{"formula": "RhNi₂Al₃", "sg": "P3̄m1", "xc": "DFT (PBE)", "enthalpy of formation [eV per atom]": -0.77}
{"formula": "Mg₇SeSTe₅", "sg": "Cm", "xc": "PET-MAD-S 1.6 (machine-learned potential)", "arithmetic mean of the Voigt and Reuss shear moduli [GPa]": 14.58, "E_VRH [GPa]": 38.91, "Poisson's ratio from the Hill-averaged bulk and shear moduli": 0.334, "polycrystalline longitudinal sound velocity [km s⁻¹]": 4.062, "polycrystalline shear wave velocity [km s⁻¹]": 2.028, "elastic-constant Debye temperature T_D [K]": 216.2}
{"formula": "w-BN", "case": "biaxially strained by +2% in the (0001) plane", "xc": "DFT (PBE)", "elastic strain energy [meV atom⁻¹]": 14.69, "mean biaxial stress (tension positive) [GPa]": 19.09}
{"formula": "GaTe", "sg": "R3m", "xc": "PBE+D3(BJ)", "enthalpy of formation [eV per atom]": -0.31, "experiment": "GaTe (C2/m): formation enthalpy = -78.8 kJ/mol (298 K, calorimetry)"}
{"formula": "α-Zr", "sg": "P6₃/mmc", "case": "biaxially strained by -2.4% in the (0001) plane", "xc": "DFT (LDA)", "volume per atom [Å³/atom]": 21.3, "experiment": "unstrained Zr (P63/mmc): volume = 23.28 Å³/atom (diffraction)"}
{"formula": "MoReS₄", "sg": "P6̄m2", "case": "P = 8 GPa", "xc": "PBE+D3(BJ)", "volumetric change [%]": -9.688}
{"formula": "Ag₆InSn", "sg": "P4/mmm", "case": "+1% [001] uniaxial strain", "xc": "DFT (LDA)", "computed E_gap [eV]": 0.00}
{"formula": "YIn₃N₄", "sg": "Pmmm", "xc": "GFN1-xTB (tight binding)", "remark": "doubtful: the cell isn't fully relaxed", "volume per atom [Å³/atom]": 6.0}
{"formula": "nitratine (NaNO₃)", "sg": "R3̄c", "case": "biaxially strained by -0.75% in the (112̄0) plane", "xc": "DFT (PBE)", "remark": "doubtful: the differences between the cells may be largely numerical noise or rounding", "electron band mass [mₑ]": 2.43}
{"formula": "ScCo4Si", "sg": "P-6m2", "xc": "DFT (r2SCAN)", "net spin moment [μB/atom]": 0.94}
{"formula": "AuCu3Sn4", "sg": "C2/m", "xc": "PET-MAD-S 1.6 (machine-learned potential)", "volume per atom [Å³/atom]": 19.8}
{"formula": "GaAlO₃", "sg": "R3c", "xc": "HSE06@PBE", "computed E_gap [eV]": 5.31, "experiment": "GaAlO3 (alloy, R-3c): band gap = 6.45 eV (film, XPS energy-loss onset)"}
{"formula": "NiCuAl", "sg": "P3m1", "xc": "PET-OMat-S (machine-learned potential)", "lowest zone-centre optic mode frequency (negative when imaginary) [cm⁻¹]": 109.4}
{"formula": "B2NP", "sg": "P3m1", "xc": "GFN1-xTB (tight binding)", "hole eff. mass (directional harmonic avg.) [mₑ]": 0.366, "arithmetic mean of the Voigt and Reuss shear moduli [GPa]": 174.3, "E_VRH [GPa]": 412.7, "elastic stiffness c11 [GPa]": 435.3, "elastic stiffness c12 [GPa]": 85.17}
{"formula": "SrTi₂SnO₆", "sg": "Fm3̄m", "case": "at the lattice parameters of BaTi₂SnO₆", "xc": "DFT (PBE)", "computed minimum vertical band gap [eV]": 1.630}
{"formula": "K₂SeO", "sg": "P6₃mc", "xc": "PBE0@PBE", "computed E_gap [eV]": 2.95}